DFT-PBE gives Zn2SSe in P3m1 an atomic volume of 21.8 Å³ per atom. MACE-MPA-0 (machine-learned potential) predicts that SrMgTi₂O₆ in #225 has an atomic volume of 11.8 Å³ per atom. PET-OMat-S (machine-learned potential) gives Cd3Se2Te in P-3m1 an atomic volume of 25.4 Å³ per atom. DFT-PBEsol predicts that MoAg in #65 ([001] axis strained uniaxially by -1%) has an atomic volume of 15.6 Å³ per atom. Stillinger-Weber (force field) predicts that Zn₄S₂SeTe in #25 has an atomic volume of 22.8 Å³ per atom. PET-MAD-S 1.6 (machine-learned potential) predicts that ordered Sn₀.₁Ge₀.₉ in #44 has an atomic volume of 24.2 Å³ per atom. PET-MAD-S 1.6 (machine-learned potential) gives Ta₅VN₆ in #174 ([11̄00] axis strained uniaxially by +0.5%) an atomic volume of 11.2 Å³ per atom. DFT-PBEsol predicts that Ta₂O₅ in #139 has an atomic volume of 18.9 Å³ per atom. In the lab, Ta2O5 (Pmmm) shows a volume of 12.73 Å³/atom (diffraction).